CuCoPtNi [Pmmm]; PET-OMat-S (machine-learned potential); lowest ω_opt(Γ) (< 0 if imaginary) 127.8 cm⁻¹
Ag3Sn [Pm-3m]; DFT-LDA; Poisson's ratio (Hill) 0.386; speed of sound (longitudinal, polycrystalline) 3.837 km s⁻¹; transverse acoustic velocity v_T in polycrystalline form 1.656 km s⁻¹; θ_D from the mean sound velocity 214.3 K
zinc blende BeS [F-43m]; r2SCAN+D4; average volume per atom 14.3 Å³/atom
ScAg2 [I4/mmm], uniaxial strain ε = +1.5% along [110]; r2SCAN+rVV10; electronic DOS in a window of about ±0.2 eV centered on the Fermi energy 0.388 states/eV per atom
CrNiTe2 [P-3m1], uniaxial strain ε = -1.5% along [11-20]; DFT (PBEsol); average lateral strain 0.509 %
orthorhombic GeS [Pnma]; rev-vdW-DF2; lowest ω_opt(Γ) (< 0 if imaginary) 39.80 cm⁻¹
MgGeO2 [Cmc21]; GW (G₀W₀@PBE); calculated smallest valence-to-conduction band gap at the same k-point 3.382 eV
TaNb2P3 [Cmmm]; DFT (PBE); electronic DOS in a window of about ±0.4 eV centered on the Fermi energy 0.579 states/eV per atom
ZrBr2, isolated sheet; HSE06@PBE; calculated energy band gap 1.14 eV
CdHgAsCl [R3m]; PET-MAD-S 1.6 (machine-learned potential); average volume per atom 30.1 Å³/atom
Rb2CrMnF10 [Pmc21]; PBE+U; largest single-site spin moment (m_max) 2.950 Bohr magnetons
ZnSe [R3m]; r2SCAN meta-GGA; CBM effective mass 0.13 m₀; vs experimental value: ZnSe (F-43m): electron mass = 0.16 m_e (298 K, density-of-states)
Li2MoF6 [P42/mnm]; DFT (PBE); mass density 3.525 g/cm^3; mean nearest-neighbor separation 1.995 Å; unit-cell edge length a 4.741 Å; c-axis lattice parameter 9.380 Å; mean distance d_avg of the 6 nearest atoms from the Mo site 1.977 Å; vs experimental value: a = 4.686, c = 9.191 Å (diffraction)
Si2GeO6 [C222], under 5 GPa pressure; GLLB-SC; CBM effective mass 0.60 m₀
PdPt3Se3Te [Pm]; DFT (PBE) (remark: doubtful: it includes the strain energy of another functional's geometry); enthalpy of formation -0.26 eV per atom
Cd2ZnS2Se [Imm2]; DFT (PBE); CBM effective mass 0.11 m₀
BaSnHfZrO6 [R3m]; DFT (PBE); enthalpy of formation -2.90 eV per atom
Pt2O [P-3m1]; r2SCAN meta-GGA; average volume per atom 13.4 Å³/atom
Pb4SOSeTe [Pm]; MACE-MPA-0 (machine-learned potential) (remark: doubtful: it includes the strain energy of another functional's geometry); enthalpy of formation -0.59 eV per atom
orthorhombic tridymite (SiO2) [C2221], uniaxial strain ε = +3% along [010]; HSE06+D3(BJ)-ATM; calculated energy band gap 7.32 eV; vs experimental value: unstrained SiO2 (phase not stated): band gap = 9.0 eV (indirect)
Ba2CuO2Cl [R-3m], (0001) in-plane biaxial strain of +2%, no out-of-plane cell relaxation; DFT (PBEsol) (remark: without LO-TO splitting); highest phonon wavenumber at q = 0 (without LO–TO splitting) 636 cm⁻¹
zinc blende InAs, [001], [110] shear strain component = +4.5%; PET-OMat-S (machine-learned potential); E(ε) − E(0) 6.448 meV per atom; τ_shear 1.544 GPa
HfZrCoP [Pm]; DFT (PBEsol); calculated energy band gap 0.00 eV
HfZrGeO6 [P3m1]; DFT (PBE); enthalpy of formation -2.58 eV per atom